DFT results

Crystal; Symmetry; System; Theory; Remark; Result; observed
BaCO3; R3m; -; DFT-PBE; without LO-TO splitting; highest optical phonon frequency at Γ 1375 cm-1; BaCO3 (Pnma): highest zone-centre phonon 1520 cm⁻¹ (unpolarised Raman)
TiNb2CN2; P3m1; -2.4% uniaxial strain along [11-20]; DFT-r2SCAN; -; mean atomic volume 10.4 Å^3/atom; -
SbBN2; P-3m1; +1.5% [0001] uniaxial strain; rev-vdW-DF2; -; "unit cell dimension a 2.861 Å; unit cell dimension c 16.08 Å; ρ_calc 4.678 g/cm3; nearest-neighbor distance averaged over all atoms 1.843 Å; d_min(B–first shell) 1.652 Å; largest B–ligand distance in the first coordination shell 1.652 Å"; -
TaVMo; P3m1; -; MACE-MPA-0 (machine-learned potential); -; formation energy per atom -0.05 eV atom⁻¹; -